At the PBE level, BaPbCrNbO6 (F-43m) shows a mass density of 7.439 g/cc, an average nearest-neighbour interatomic distance of 2.179 angstrom, a unit cell dimension a of 8.055 angstrom and a mean Ba-site bond distance (CN = 12) of 2.848 angstrom.
According to r2SCAN, PbRbI2Br (Pmmm) (at 1.5 GPa) has an electron effective mass of 0.25 m_0.
According to LDA, ordered Na0.75Li0.25S (P-3m1) has a formation enthalpy of -0.9 eV atom⁻¹.
At the PBEsol level, ZnBaSeTe (R3m) shows a cell volume per atom of 29 Å3/atom.
According to r²SCAN+D3(BJ)-ATM, Nb3WO8 (C2/m) (-2.25% biaxial strain in the (001) plane) has a near-Fermi-level density of states (DOS, window half-width ≈ 0.4 eV) of 0.400 states/eV per atom.
According to PBE, ordered Ga0.5Al0.5P (Cm) (+3% biaxial strain parallel to (010), zero out-of-plane strain) has an E_strained − E_unstrained of 21.01 meV/atom and a mean biaxial stress (tension positive) of 5.168 GPa.
Experiment gives CdSnO3 (Pnma) an optical gap of 3.0 eV (at an unstated temperature). At the PBE level, cadmium metastannate (CdSnO3) (R32) shows a calculated lowest direct band-gap energy E_dir of 0.379 eV.
At the r2SCAN level, Ag2BaSe2 (I4/mmm) (biaxially strained by +2% in the (001) plane) (remark: without LO-TO splitting) shows a highest optical phonon frequency at Γ of 162 cm⁻¹.
According to PBEsol, ordered Ba0.5Sr0.5O (Imma) (ordered, space group C2/m) has a cell volume per atom of 19 Å3/atom.
At the r2SCAN level, VCaBaO4 (I4mm) shows a total magnetic moment per atom of 0.1 Bohr magnetons per atom.
According to PBE, MnCd3As2I2 (P3m1) (uniaxial strain ∥ [1-100]: +2%) has a total magnetic moment per atom of 0.6 Bohr magnetons per atom.
According to HSEsol, AgLiO (I4/mmm) (initial space group I-4m2) has a calculated E_g of 2.3 eV.
According to PBEsol, Hf2BiKO6 (Amm2) (at 15 GPa) (remark: doubtful) has an electron effective mass of 0.53 m_0.
Measurements on MoSe2 (monolayer, P63/mmc) find a highest zone-centre phonon of 355.1 cm⁻¹ (monolayer, 4 K, near-resonant Raman). At the PBE+D3(BJ) level, 3R-MoSe2 (R3m) (-0.75% biaxial strain in the (0001) plane) (remark: without LO-TO splitting) shows a highest optical phonon frequency at Γ of 348 cm⁻¹.
At the PBE level, an ultrathin sheet of ordered Cd0.5Zn0.5Cl2 shows a lowest zone-center optical phonon frequency (negative if imaginary) of 58.18 cm⁻¹.
Experiment gives LuS (Fm-3m) a volume of 18.85 Å³/atom (diffraction). At the PET-OMAD-S (machine-learned potential) level, LuS (F-43m) shows a cell volume per atom of 25 Å3/atom.